Calculated properties

| formula | space group | method | remark | result | measured |
|---|---|---|---|---|---|
| LuScC | No. 166 | r²SCAN | the magnetic order is undecided | maximum magnetic moment on an individual atom 0.02 Bohr magnetons; saturation magnetisation μ_0M_s 0.02 T; Fermi-level spin polarization magnitude 46 % | - |
| KMg2V4Si8O24 | No. 10 | r²SCAN | - | maximum magnetic moment on an individual atom 1.64 Bohr magnetons; saturation magnetisation μ_0M_s 0.00 T; Fermi-level spin polarization magnitude 1 %; FM stabilisation energy against the most favourable competing order -6 meV per magnetic atom | - |
| La2Si | No. 62 | r²SCAN | - | maximum magnetic moment on an individual atom 0.38 Bohr magnetons; saturation magnetisation μ_0M_s 0.23 T; Fermi-level spin polarization magnitude 31 %; FM stabilisation energy against the most favourable competing order 21 meV per magnetic atom | - |
| PbCu7W8O32 | No. 5 | HSE06 | the magnetic order is undecided | maximum magnetic moment on an individual atom 0.78 Bohr magnetons; saturation magnetisation μ_0M_s 0.02 T; FM stabilisation energy against the most favourable competing order -3 meV per magnetic atom | - |
| Ti5IrO12 | No. 109 | r²SCAN+U | - | maximum magnetic moment on an individual atom 0.43 Bohr magnetons; saturation magnetisation μ_0M_s 0.00 T; FM stabilisation energy against the most favourable competing order -10 meV per magnetic atom | - |
| ThFe3Hg2 | P6/mmm | r²SCAN | - | maximum magnetic moment on an individual atom 2.89 Bohr magnetons; saturation magnetisation μ_0M_s 0.00 T; Fermi-level spin polarization magnitude 0.00 %; FM stabilisation energy against the most favourable competing order -18 meV per magnetic atom | - |
| Li2FeTiO4 | No. 74 | r²SCAN+U | - | maximum magnetic moment on an individual atom 3.46 Bohr magnetons; saturation magnetisation μ_0M_s 0.00 T; FM stabilisation energy against the most favourable competing order -2 meV per magnetic atom | - |
| MgNiSiO4 | No. 62 | r²SCAN+U | - | maximum magnetic moment on an individual atom 1.70 Bohr magnetons; saturation magnetisation μ_0M_s 0.00 T; FM stabilisation energy against the most favourable competing order -1 meV per magnetic atom | - |
| Eu3Ru2H10 | No. 115 | r²SCAN | the magnetic order is undecided | maximum magnetic moment on an individual atom 6.66 Bohr magnetons; saturation magnetisation μ_0M_s 1.23 T; Fermi-level spin polarization magnitude 92 %; FM stabilisation energy against the most favourable competing order 7 meV per magnetic atom | - |
| KGdAc2O4I2 | P4/mmm | r²SCAN+rVV10 | the magnetic order is undecided | maximum magnetic moment on an individual atom 6.92 Bohr magnetons; saturation magnetisation μ_0M_s 0.34 T; FM stabilisation energy against the most favourable competing order 0.0 meV per magnetic atom | - |
| K3CuF6 (tripotassium hexafluorocuprate) | No. 14 | r²SCAN | the magnetic order is undecided | maximum magnetic moment on an individual atom 1.22 Bohr magnetons; saturation magnetisation μ_0M_s 0.00 T; FM stabilisation energy against the most favourable competing order 0.0 meV per magnetic atom | - |
| Lu15TaW7TcO48 | No. 1 | r²SCAN | the magnetic order is undecided | maximum magnetic moment on an individual atom 1.67 Bohr magnetons; saturation magnetisation μ_0M_s 0.04 T; FM stabilisation energy against the most favourable competing order -0.8 meV per magnetic atom | - |
| Ba2Fe2O5 (dibarium ferrite) | No. 66 | r²SCAN+U | - | maximum magnetic moment on an individual atom 3.91 Bohr magnetons; saturation magnetisation μ_0M_s 0.00 T; FM stabilisation energy against the most favourable competing order -268.2 meV per magnetic atom | BaFeO2.5 (monoclinic vacancy-ordered perovskite, P21/c): ordered moment 4.2 μB (for Fe, 300 K, neutron powder diffraction) |
| Cu3Ga9O16 | No. 2 | r²SCAN+U+rVV10 | - | maximum magnetic moment on an individual atom 0.68 Bohr magnetons; saturation magnetisation μ_0M_s 0.00 T; FM stabilisation energy against the most favourable competing order -3 meV per magnetic atom | - |
| Li3FeAl2O6 | No. 96 | r²SCAN+U | the magnetic order is undecided | maximum magnetic moment on an individual atom 3.80 Bohr magnetons; saturation magnetisation μ_0M_s 0.45 T; FM stabilisation energy against the most favourable competing order 0.0 meV per magnetic atom | - |
| Sc2Zr2Mn3Fe3Ru2 | No. 187 | r²SCAN | - | maximum magnetic moment on an individual atom 3.15 Bohr magnetons; saturation magnetisation μ_0M_s 0.55 T; Fermi-level spin polarization magnitude 6 %; FM stabilisation energy against the most favourable competing order -64 meV per magnetic atom | - |
| VWO4 | No. 60 | r²SCAN | the magnetic order is undecided | maximum magnetic moment on an individual atom 1.67 Bohr magnetons; saturation magnetisation μ_0M_s 0.00 T; Fermi-level spin polarization magnitude 0.00 %; FM stabilisation energy against the most favourable competing order -16 meV per magnetic atom | - |
| Ba24BeHf5O36 | No. 2 | r²SCAN0 | the magnetic order is undecided | maximum magnetic moment on an individual atom 0.79 Bohr magnetons; saturation magnetisation μ_0M_s 0.02 T; FM stabilisation energy against the most favourable competing order 0.0 meV per magnetic atom | - |
| LiFeAs2O7 | No. 5 | r²SCAN+U | - | maximum magnetic moment on an individual atom 4.01 Bohr magnetons; saturation magnetisation μ_0M_s 0.00 T; FM stabilisation energy against the most favourable competing order -19 meV per magnetic atom | ordered moment 4.28 μB (for Fe, incommensurate spiral structure, neutron powder diffraction) |
| Mn8Co6Si4Bi5 | No. 65 | r²SCAN | - | maximum magnetic moment on an individual atom 3.82 Bohr magnetons; saturation magnetisation μ_0M_s 0.00 T; Fermi-level spin polarization magnitude 0.00 %; FM stabilisation energy against the most favourable competing order -16 meV per magnetic atom | - |
| Ta3MoS6 | No. 193 | r²SCAN+rVV10 | - | maximum magnetic moment on an individual atom 1.44 Bohr magnetons; saturation magnetisation μ_0M_s 0.00 T; Fermi-level spin polarization magnitude 0.00 %; FM stabilisation energy against the most favourable competing order -7 meV per magnetic atom | - |
| GdIn31O48 | No. 148 | r²SCANh | the magnetic order is undecided | maximum magnetic moment on an individual atom 6.87 Bohr magnetons; saturation magnetisation μ_0M_s 0.08 T | - |
| KGdI4 | No. 2 | r²SCAN | the magnetic order is undecided | maximum magnetic moment on an individual atom 7.02 Bohr magnetons; saturation magnetisation μ_0M_s 0.32 T; FM stabilisation energy against the most favourable competing order 0.0 meV per magnetic atom | - |
| Ac2OsN3 | No. 71 | r²SCAN+rVV10 | - | maximum magnetic moment on an individual atom 0.47 Bohr magnetons; saturation magnetisation μ_0M_s 0.00 T; Fermi-level spin polarization magnitude 0.00 %; FM stabilisation energy against the most favourable competing order -15 meV per magnetic atom | - |
| TaMnSi | Pnma | r²SCAN | - | maximum magnetic moment on an individual atom 2.25 Bohr magnetons; saturation magnetisation μ_0M_s 0.58 T; Fermi-level spin polarization magnitude 31 %; FM stabilisation energy against the most favourable competing order 41 meV per magnetic atom | - |
| Ti19Ge2S36 | No. 164 | r²SCAN | the magnetic order is undecided | maximum magnetic moment on an individual atom 0.18 Bohr magnetons; saturation magnetisation μ_0M_s 0.01 T; Fermi-level spin polarization magnitude 2 % | - |
| Cr3SiTe3 | P63/m | r²SCAN | - | maximum magnetic moment on an individual atom 3.02 Bohr magnetons; saturation magnetisation μ_0M_s 0.00 T; Fermi-level spin polarization magnitude 0.00 %; FM stabilisation energy against the most favourable competing order -46 meV per magnetic atom | - |
| Sr8Ni11Rh | No. 164 | r²SCAN+rVV10 | the magnetic order is undecided | maximum magnetic moment on an individual atom 0.42 Bohr magnetons; saturation magnetisation μ_0M_s 0.06 T; Fermi-level spin polarization magnitude 20 %; FM stabilisation energy against the most favourable competing order 2 meV per magnetic atom | - |
| SrMnO3 (strontium manganese trioxide) | No. 20 | r²SCAN+U | - | maximum magnetic moment on an individual atom 2.51 Bohr magnetons; saturation magnetisation μ_0M_s 0.00 T; FM stabilisation energy against the most favourable competing order -59 meV per magnetic atom | ordered moment 2.27 μB (4-layer polytype, for Mn, neutron powder diffraction) |
| V17S32 | P-3m1 | r²SCAN | the magnetic order is undecided | maximum magnetic moment on an individual atom 1.79 Bohr magnetons; saturation magnetisation μ_0M_s 0.28 T; FM stabilisation energy against the most favourable competing order 0.0 meV per magnetic atom | - |
| CaFe2As2 (calcium iron arsenide) | No. 139 | r²SCAN | - | maximum magnetic moment on an individual atom 2.80 Bohr magnetons; saturation magnetisation μ_0M_s 0.00 T; Fermi-level spin polarization magnitude 0.00 %; FM stabilisation energy against the most favourable competing order -140 meV per magnetic atom | ordered moment 0.8 μB (for Fe) |
| SrFeO4 | P21/c | r²SCAN+U | - | maximum magnetic moment on an individual atom 1.43 Bohr magnetons; saturation magnetisation μ_0M_s 0.00 T; FM stabilisation energy against the most favourable competing order -2 meV per magnetic atom | - |